| Formula | Space group | Case | Method | Remark | Result | lab value |
|---|---|---|---|---|---|---|
| orthorhombic InLaO3(0 0 1) slab | - | film thickness 8.7 Å | DFT-PBE | - | conduction band minimum below the vacuum level 3.54 eV | - |
| Al3In5P2Sb6 | No. 6 | - | DFT-r2SCAN | doubtful: it includes the strain energy of another functional's geometry | ΔH_f -0.27 eV per atom | - |
| Ge13Si | No. 160 | - | DFT-r2SCAN | - | unit-cell parameter a 4.000 Å; c 68.53 Å | - |
| Ge3Si5 | No. 25 | neutral silicon-site vacancy (site 5 of 5), in the germanium-rich limit, using a cell of 32 atoms | vdW-DF-C09 | doubtful: it includes the strain energy of another functional's geometry | defect formation enthalpy ΔH_f 3.00 eV | - |
| CsNaF2 | R-3m | - | DFT-r2SCAN | - | computed direct band gap 6.238 eV | - |
| Mo3Se2Te6W | No. 156 | antimony-on-tungsten substitution, 1 out of 4 | rVV10 | doubtful | net spin magnetic moment per cell 1 Bohr magnetons | - |
| BGaN2 | No. 156 | neutral antisite boron on the gallium sublattice, calculated in a cell of 36 atoms | DFT-r2SCAN | - | mean outward relaxation of the nearest neighbours around the defect -0.217 Å; largest host-atom relaxation distance 0.223 Å | - |
| zinc-blende CdSe(1 1 0) slab | No. 216 | film thickness 10.9 Å | DFT (LDA) | - | conduction band minimum below the vacuum level 4.48 eV | CdSe (hexagonal, P63mc): electron affinity = 4.95 eV |
| NiTi martensite | - | neutral titanium-site vacancy, (010) biaxial strain ε = -1.5%, 24-atom cell, Ti-rich limit | DFT-PBE | - | defect formation enthalpy ΔH_f 2.76 eV | - |
| TaSb2 | C2/m | (001) surface, 14.3 Å film | DFT-PBEsol | - | mean density of states in a window of roughly ±0.2 eV centred on E_F 0.417 states/eV per atom | - |
| B2 BeCo(1 1 0) slab | - | film thickness 9.2 Å | DFT-PBE | - | magnetization M 0.24 μB per atom | - |
| PtGa4 | Ccce | - | optB88-vdW | doubtful: it includes the strain energy of another functional's geometry | ΔH_f -0.26 eV per atom | - |
| Sn2Ge3Si3 | Pm | neutral Si interstitial, 32-atom cell | DFT-r2SCAN | - | largest host-atom relaxation distance 0.760 Å | - |
| chalcopyrite CuInS2(1 1 0) slab | No. 122 | film thickness 5.8 Å | DFT-r2SCAN | - | surface energy 0.52 J/m2 | - |
| GaInSb2 | No. 1 | neutral antisite gallium on the antimony sublattice (next to 3 Ga and 1 In), 36-atom supercell, referenced to the pure elements | DFT-PBEsol | doubtful | defect formation enthalpy ΔH_f 1.05 eV | - |
| Ge2SSe | No. 11 | 2D form, 4-layer slab | HSE06@PBE | - | computed band-gap energy 1.60 eV | bulk Ge2SSe (alloy, Pnma): band gap = 1.28 eV (optical absorption) |
| TaMo | Cmmm | (010) surface, 11.6 Å film | DFT-PBEsol | - | mean density of states in a window of roughly ±0.2 eV centred on E_F 0.830 states/eV per atom | - |
| HfZrO4 | I41/a | Ta substituting for Hf, 1 in 4 | PBE+U | - | net spin magnetic moment per cell 0.945 Bohr magnetons; maximum spin magnetic moment on a single atom 0.627 Bohr magnetons | - |
| Zr2InC MAX phase | P63/mmc | Cl substituting for C, 1 in 8 | DFT-PBE | - | mean density of states in a window of roughly ±0.4 eV centred on E_F 0.375 states/eV per atom | - |
| HfN6Ti4Zr | No. 12 | neutral nitrogen-site vacancy (next to 1 Hf, 3 Ti and 2 Zr), 24-atom supercell, referenced to the pure elements | r2SCAN+SOC | doubtful: it includes the strain energy of another functional's geometry | defect formation enthalpy ΔH_f 3.19 eV | - |
| As2Ga3P(0 1 0) slab | No. 44 | film thickness 18.0 Å | DFT-HSE06 | - | conduction band minimum below the vacuum level 3.70 eV | - |
| L21 AlCo2V | - | - | DFT-PBEsol | - | computed band-gap energy 0.00 eV | - |
| Al2Co(10-10) slab | No. 164 | film thickness 9.5 Å | EAM (force field) | - | surface energy 1.75 J/m2 | - |
| TiO2-II | Pbcn | (100) surface, 11.3 Å film | DFT-r2SCAN | - | conduction band minimum below the vacuum level 5.20 eV | TiO2 (phase not stated): electron affinity = 4.1 eV (from conduction band minimum versus vacuum) |
| GeSi4Sn5 | No. 8 | neutral silicon-site vacancy (next to 3 Ge and 1 Sn), 30-atom supercell, referenced to the pure elements | PET-OMAD-S (machine-learned potential) | - | defect formation enthalpy ΔH_f -0.51 eV | - |
| β-ClHfN | - | neutral nitrogen self-interstitial, +1.6% biaxial strain in the (0001) plane of the ordered structure, 24-atom supercell | PBE+D3(BJ) | - | largest host-atom relaxation distance 0.909 Å | - |
| Al3As2Sb | No. 44 | - | PBEsol+D3(BJ) | - | computed direct band gap 1.037 eV | - |
| GaInO6Sc2 | No. 146 | cadmium-on-gallium substitution, 1 out of 4 | DFT-PBE | doubtful: a missing or small moment may come from starting with too little spin, or none | net spin magnetic moment per cell 0.000 Bohr magnetons; maximum spin magnetic moment on a single atom 0.000 Bohr magnetons | - |
| BiClTe | No. 186 | 2D form, 2-layer slab | r2SCAN+D3(BJ) | - | electron effective mass 0.18 mₑ | - |
| NiPS3 | C2/m | sheet, 1 layer | PBE+D3(BJ) | not the ground state; doubtful: the smearing may have much effect on the result | magnetization M 0.39 μB per atom | - |
| In2SeTe | No. 12 | 2D form, 2-layer slab | DFT (LDA) | - | electron effective mass 0.35 mₑ | - |
| CHf4N(0 1 0) slab | No. 65 | film thickness 15.1 Å | DFT-PBE | doubtful: it includes the strain energy of another functional's geometry | surface energy 2.15 J/m2 | - |